We ran DFT-PBEsol on Ga6As3PSb2 (P1) and found that its computed Eg^dir is 0.202 eV. When Al2ScYN4 (P2/m) (-1% equibiaxial strain in (001)) is calculated with DFT-PBEsol, the computed E_gap is 0.5 eV. We ran DFT (LDA) on Nb2LiRbO6 (R3) (remark: doubtful: this method may have relaxed the cell to another structure than the given one) and found that its computed E_gap is 3.9 eV. When palladous oxide (P4_2/mmc) (fixed NiO cell) is calculated with DFT-PBEsol (remark: without LO-TO splitting), the maximum zone-center phonon frequency (no LO-TO splitting) is 910 cm^-1. We ran PET-OMat-S (machine-learned potential) on MnCoFe (P3m1) and found that its volume per atom is 10 Å^3/atom. We ran DFT (LDA) on Ge2SiC2 (R3m) and found that its mean density of states in a window of roughly ±0.2 eV centred on EF is 0.238 states/eV per atom. When zinc-blende AlAs (F-43m) (-1% uniaxial strain along [111]) is calculated with DFT-PBE, the unit-cell edge length a is 5.721 Å, the density is 3.615 g/cm^3, the mean nearest-neighbour (NN) spacing is 2.469 Å, the smallest first-neighbour distance of aluminum is 2.469 Å, the longest Al–X distance (X = first-shell neighbor) is 2.480 Å and the mean transverse strain ε_trans is 0.202 %. As measured, unstrained AlAs (F-43m) has a = 5.661 Å (powder, Debye-Scherrer X-ray diffraction). As measured, unstrained AlAs (zincblende, F-43m) has a density of 3.7 g/cm³ (298 K). When CrKAsO4 (Pna2_1) is calculated with DFT-r2SCAN, the magnetic moment per atom is 0.0 μ_B/atom. When 2H-carborundum is calculated with DFT (LDA), the volume per atom is 10 Å^3/atom. In experiments on it, the volume is 10.34 Å³/atom (diffraction). We ran HSE03 on lithium hexafluoromanganate(IV) (P-31c) and found that its computed E_gap is 5.0 eV. When GaY5N6 (P-6m2) is calculated with DFT (LDA), the volume per atom is 15 Å^3/atom. We ran PET-OMAD-S (machine-learned potential) on Ga7P4As3 (Cm) and found that its volume per atom is 21 Å^3/atom. When Ce3Sn (Pm-3m) (on the lattice of La3Sn) is calculated with DFT-PBE, the computed E_gap is 0.0 eV. In the lab, unstrained Ce3Sn (Pm-3m) shows a band gap of 0 eV (a metal, no gap). We ran DFT-r2SCAN on ScLaB2Te6 (R-3) and found that its volume per atom is 32 Å^3/atom. When NbRuO4 (Cmmm) (pressure: 10 GPa) is calculated with DFT-PBE (remark: doubtful), the largest atomic spin magnetic moment is 0.315 μB. When InPt2Sb (Pmn2_1) (fixed Pt2InAs cell) is calculated with DFT-r2SCAN, the computed E_gap is 0.0 eV.